DFT results

| Compound | Symmetry | Case | Method | Remark | Result | experimental value |
|---|---|---|---|---|---|---|
| K3BiF6 | R3 | - | DFT (PBEsol) | - | elastic constant C44 11.83 GPa; highest zone-centre vibration of the computed cell 419.8 cm⁻¹; Poisson's ratio (Hill average) 0.325; longitudinal speed of sound in a polycrystal 3.347 km/s; transverse speed of sound in a polycrystal 1.704 km/s; elastic Debye temperature 209.8 K | - |
| LiCdBiF6 | P3 | - | LDA (VWN) | - | mean electron mass 1.11 m_e | - |
| Si2Te | Cmcm | at 4 GPa | hybrid DFT (HSE06) | - | density of states within about 0.2 eV of the Fermi level 0.066 states/eV per atom | - |
| Sr2Li2SSeF2 | P4mm | - | SevenNet-l3i5 (machine-learned potential) | - | lowest optical phonon at the zone centre (negative if imaginary) 79.04 cm⁻¹ | - |
| SrPd2Al3 | P6/mmm | - | SG4 | - | lowest optical phonon at the zone centre (negative if imaginary) 97.88 cm⁻¹ | - |
| RbK2YI6 | R-3 | - | DFT (PBEsol) | - | elastic constant C33 12.36 GPa; elastic constant C44 4.36 GPa; highest zone-centre vibration of the computed cell 158.4 cm⁻¹; energy of mixing from Rb3YI6 and K3YI6 in the R-3 structure 2.969 meV/atom; Poisson's ratio (Hill average) 0.348; longitudinal speed of sound in a polycrystal 2.077 km/s | - |
| beta-cristobalite-type GeO2 | I-42d | +2.4% uniaxial strain along [001] | r²SCAN-L | - | volume 15.8 Å³/atom | unstrained GeO2 (P42/mnm): volume = 9.21 Å³/atom (diffraction) |
| ScTaN2O | Ima2 | - | DFT (PBEsol) | - | density 7.797 g/cm³; mean distance to the nearest neighbour 2.051 Å; lattice constant a 7.705 Å; lattice constant b 5.361 Å; lattice constant c 5.566 Å; mean distance from the Sc site to its 5 nearest neighbours 2.183 Å | - |
| KRuO3 | P2_1/m | - | DFT (r2SCAN) | - | net moment 0.20 μB/atom | - |
| VRh2Pt | Ama2 | - | WC | - | density of states within about 0.2 eV of the Fermi level 0.765 states/eV per atom | - |
| GaAl5PAs5 | P3m1 | +2.4% biaxial strain in the (0001) plane | vdW-DF2 | - | calculated band gap 1.05 eV | - |
| rhombohedral BaTiO3 | - | +0.8% equibiaxial strain in (11-20) | DFT (r2SCAN) | - | strain normal to the (11-20) plane -0.301 % | - |
| Cu2HgGeS2Te2 | Fmm2 | +1.6% (010) biaxial strain, out-of-plane dimension fixed | DFT (PBEsol) | without LO-TO splitting | top optical phonon 287 cm-1 | - |
| ZrNbSi2As2 | P4mm | - | hybrid DFT (HSE06) | - | density of states within about 0.2 eV of the Fermi level 0.210 states/eV per atom | - |
| AcAg2BS4 | I222 | -2.4% uniaxial strain along [100] | DFT (r2SCAN) | without LO-TO splitting | top optical phonon 624 cm-1 | - |
| Y4BiAsO4 | Cmmm | - | hybrid DFT (HSE06) | - | energy of formation -2.84 eV/atom | - |
| Cu2SiO3 | Cmc2_1 | +1.6% equibiaxial strain in (100) | r²SCAN+D3(BJ) | - | lowest optical phonon at the zone centre (negative if imaginary) 55.57 cm⁻¹ | - |
| In2SnPb | I-4m2 | under uniaxial strain of +2% in the [010] direction | PBEsol+D3(BJ) | - | density of states within about 0.2 eV of the Fermi level 0.533 states/eV per atom | - |
| Cs2GeF2Cl4 | I4/mmm | under an applied pressure of 4 GPa | DFT (r2SCAN) | - | static permittivity 5.0 | - |
| Cd2Sn3O8 | C2/m | under an applied pressure of 3 GPa | DFT (r2SCAN) | - | volume 13.2 Å³/atom | - |
| Cs2ThBr6 | P-3m1 | - | DFT (r2SCAN) | - | highest zone-centre vibration of the computed cell 186.8 cm⁻¹ | - |
| Au4PdIn | C2/m | - | WC | - | density of states within about 0.2 eV of the Fermi level 0.333 states/eV per atom | - |
| Zr2Pt2GaSb | I-42d | - | WC | - | calculated smallest direct gap 1.055 eV | - |
| Na3Ba2CaP2Sb | Amm2 | - | MACE-MPA-0 (machine-learned potential) | - | bulk modulus 33 GPa | - |
| Al4PAsSb2 | Amm2 | - | TASK | - | hole mass (harmonic mean over directions) 0.274 m_e | - |
| Mn3Si | Fm-3m | under uniaxial strain of -3.6% in the [001] direction | DFT (PBEsol) | doubtful | volume 10.7 Å³/atom | unstrained Mn3Si (Fm-3m): volume = 11.67 Å³/atom (diffraction) |
| SrAg2Se2 | P-3m1 | - | hybrid DFT (HSE06) | - | elastic constant C13 33.03 GPa; elastic constant C33 79.81 GPa; elastic constant C44 17.50 GPa; Poisson's ratio (Hill average) 0.314; longitudinal speed of sound in a polycrystal 3.565 km/s; transverse speed of sound in a polycrystal 1.855 km/s | - |
| Mn2CoIn | F-43m | - | optPBE-vdW | not the ground state | volume 14.7 Å³/atom | - |
| Cd5HgSe4Te2 | P3m1 | under uniaxial strain of +3% in the [11-20] direction | Stillinger-Weber (force field) | without LO-TO splitting | top optical phonon 248 cm-1 | - |
| Ti3Mo2Si2C7 | R3m | - | DFT (PBEsol) | - | volume 12.0 Å³/atom | - |
| InGa4As4Bi | Imm2 | - | DFT (PBEsol) | - | bulk modulus 59 GPa | - |
| Ir2SeSF2 | Pm | - | vdW-DF3-opt1 | - | volume 16.5 Å³/atom | - |